When Ca2SiO4 (P21/c) is measured, the refractive index is 1.715 (β (larnite), at 589 nm) and the size of the birefringence is 0.023 (larnite, at 589 nm). At the HSE06, on the structure from r2SCAN, of the electrons alone, at long wavelengths level, larnite (Ca₂SiO₄) shows a refractive index in HSE06 of 1.726 and a birefringence in HSE06 of 0.024. Experiment gives BaWO4 (I41/a) a refractive index of 1.84. According to HSE06, on the structure from r2SCAN, of the electrons alone, at long wavelengths, scheelite-type BaWO4 [I41/a] has a refractive index in HSE06 of 1.776 and a birefringence in HSE06 of 0.001.